Computed values

vdW-DF-cx predicts that CoIrF6 (space group R-3) (at 3 GPa) has a net spin moment of 0.49 μ_B/atom.

v2-sregTM predicts that MnIrCoPb (space group F-43m) (at 12 GPa) has a net spin moment of 1.26 μ_B/atom.

r²SCAN predicts that gupeiite (Fe3Si) (-2.4% [001] uniaxial strain, lateral dimensions fixed) has a net spin moment of 1.61 μ_B/atom. In the lab, unstrained Fe3Si (D0_3, Fm-3m) shows a saturation moment per atom of 1.27 μB (6.5 K, bulk, prepared at 800 C).

r²SCAN gives Ba2CoZnO2Se2 (space group P3m1) (remark: not the ground state) a net spin moment of 0.38 μ_B/atom.

LDA predicts that V3In (space group Pm-3n) has a net spin moment of 0.00 μ_B/atom.

GGA-PBEsol predicts that Fe6SbSi (space group P4/mmm) has a net spin moment of 1.29 μ_B/atom.

AM05 gives TaRuPt4 (space group F-43m) a net spin moment of 0.18 μ_B/atom.

r²SCAN gives Na2MnSnSe4 (space group I-4) a net spin moment of 0.00 μ_B/atom.

LDA predicts that FeB (space group Cmcm) (shear strain of +6.75% between the [100] and [001] directions) has a net spin moment of 0.68 μ_B/atom. When unstrained FeB (Pnma) is measured, the saturation moment per atom is 0.56 μB (extrapolated to 0 K).

HSE06 gives LaNiO4 (space group P-1) (uniaxial strain ε = -2% along [001]) a net spin moment of 0.17 μ_B/atom.

PBEsol+U predicts that AgMn2InTe4 (space group I-42m) (-0.75% biaxial strain in the (001) plane) has a net spin moment of 0.00 μ_B/atom.

GGA-PBEsol predicts that CaMn2P2 (space group P-3m1) has a net spin moment of 0.66 μ_B/atom.

r2SCAN+rVV10 predicts that Sc2Ta3TiFe6 (space group I4mm) has a net spin moment of 0.12 μ_B/atom.

TM gives FeB-type MnB (space group Pnma) (under biaxial strain of +1% in the (100) plane) a net spin moment of 0.96 μ_B/atom. Experimentally, unstrained MnB (Pnma) has a saturation moment per atom of 0.96 μB.

WC predicts that L12 PtNi3 (space group Pm-3m) has a net spin moment of 0.58 μ_B/atom. In experiments on PtNi3 (Pm-3m), the saturation moment per atom is 0.38 μB (Cu3Au type (L1_2), ordered, annealed, ordered; extrapolated to 0 K).

rMS-RPBEl gives Gd3ScO (space group Pm-3m) (+1.2% biaxial strain in the (001) plane) (remark: not the ground state) a net spin moment of 4.45 μ_B/atom.

GGA-PBEsol gives CoNiFe (space group Imm2) a net spin moment of 1.58 μ_B/atom. As measured, Fe0.3333Co0.3333Ni0.3333 (alloy, Fm-3m) has a saturation moment per atom of 1.7 μB (5 K, SQUID magnetometry).

N12-SX gives VInPF6 (space group P3) a net spin moment of 0.33 μ_B/atom.

GGA-PBEsol predicts that monoclinic NiWO4 (+2% (001) biaxial strain, out-of-plane dimension fixed) (remark: not the ground state) has a net spin moment of 0.33 μ_B/atom.

AM05 predicts that MnMoCo2 (space group P4/mmm) has a net spin moment of 0.26 μ_B/atom.

r²SCAN predicts that Ta2Mn (space group I4/mcm) has a net spin moment of 0.46 μ_B/atom.

vdW-DF2 gives Ba2VO4 (space group I4/mmm) (under biaxial strain of +1% in the (100) plane) a net spin moment of 0.14 μ_B/atom.

r²SCAN gives MnNi3Ga2 (space group P-3m1) (under biaxial strain of -0.75% in the (0001) plane) a net spin moment of 0.77 μ_B/atom.

r²SCAN predicts that TiCu2Ni2 (space group I4/mmm) has a net spin moment of 0.06 μ_B/atom.